When SnPbGe₃Si₃ (space group Pm, #6) is calculated with SOGGA, the average volume per atom is 24 Å^3/atom.

When Cd6ZnTe7 (space group R3m) is calculated with PBEsol, the average volume per atom is 33 Å^3/atom.

When NaYO₂ (space group P6₃/mmc, #194) ([112̄0] axis strained uniaxially by +2%) is calculated with PET-OMat-S (machine-learned potential), the average volume per atom is 15 Å^3/atom. In experiments on unstrained NaYO2 (C2/c), the volume is 13.62 Å³/atom (diffraction).

We ran HSE06 on MgHfPtZn (space group F4̄3m, #216) (under 15 GPa pressure) and found that its average volume per atom is 15 Å^3/atom.

We ran OFR2 on BaHfN₂ (space group I4̄2d, #122) and found that its average volume per atom is 19 Å^3/atom.

When Ta₄Cr₃ (space group P6/mmm, #191) ([0001] axis strained uniaxially by +2.4%) is calculated with HSE06, the average volume per atom is 15 Å^3/atom.

We ran vdW-DF-C09 on Ba₃SrO₃ (space group R3m, #160) and found that its average volume per atom is 29 Å^3/atom.

When Ba₄RhAsBrCl (space group P2/m, #10) ([010] axis strained uniaxially by +2%) is calculated with r²SCAN+D3(BJ), the average volume per atom is 35 Å^3/atom.

When L12 PtNi3 (space group Pm-3m) (-1% biaxial strain in the (110) plane) is calculated with LDA (remark: doubtful), the average volume per atom is 11 Å^3/atom.

When Ba2CN2BrCl (space group Cm) is calculated with HSE06, the average volume per atom is 26 Å^3/atom.

We ran PBEsol on W3Mo3Ru2 (space group P-4m2) and found that its average volume per atom is 15 Å^3/atom.

We ran LDA on SrZn2P2 (space group P-3m1) and found that its average volume per atom is 19 Å^3/atom.

When Sr₃Ti₂GeO₉ (space group P3̄m1, #164) is calculated with PBEsol, the average volume per atom is 11 Å^3/atom.

We ran r²SCAN+D4 on Sr4S3Se (space group P4/mmm) (at 0.5 GPa) and found that its average volume per atom is 28 Å^3/atom.

We ran EAM (force field) on Pt₂AgCu₃ (space group P4/mmm, #123) (remark: doubtful: it relaxed to a cell whose proportions differ from the given one's by over 8%) and found that its average volume per atom is 13 Å^3/atom.

We ran r2SCAN on Li₃BrICl (space group Cc, #9) ((100) plane strained biaxially by +0.75%) and found that its average volume per atom is 26 Å^3/atom.

When TaMo₅ (space group P3̄m1, #164) is calculated with PBEsol, the average volume per atom is 16 Å^3/atom.

We ran PBEsol on SrMgAg2Zn2 (space group P-3m1) and found that its average volume per atom is 21 Å^3/atom.

When VOs (space group Pm3̄m, #221) is calculated with PBEsol, the average volume per atom is 13 Å^3/atom.

When orthorhombic MgSiN₂ (space group Pna2₁, #33) is calculated with MS0, the average volume per atom is 11 Å^3/atom.

We ran r²SCANh on Mg₃BeTe₄ (space group P4̄3m, #215) and found that its average volume per atom is 31 Å^3/atom.

When K₂PdSe₂ (space group Immm, #71) is calculated with HSE06, the average volume per atom is 27 Å^3/atom.

We ran PET-OMAD-S (machine-learned potential) on CsVOBr2Cl2 (space group C2) and found that its average volume per atom is 29 Å^3/atom.

When VWPt6 (space group P-6m2) is calculated with HISS+SOC, the average volume per atom is 15 Å^3/atom.